DFT results

Formula  Symmetry  Method  Average volume per atom [Å3/atom]  experiment
KNiCr₄S₈  C2/m, monoclinic  r²SCAN  18.1  -
orthorhombic PbO  -  HSEsol  19.6  volume = 19.08 Å³/atom (diffraction)
CuAlSi2As4  I-4  HSE  21.1  -
NbMo2O6  P42/mnm  r²SCAN  11.5  -
SbTe2  C2/m  r²SCAN+rVV10  34.3  -
ZrSnSeS₂  Pnma, orthorhombic  r²SCAN+rVV10  25.1  -
CoSi₂O₅  C2/m, monoclinic  r²SCAN+U+rVV10  14.5  -
Ta₂Mo₇S₂  I4/mmm, tetragonal  r²SCAN+rVV10  16.1  -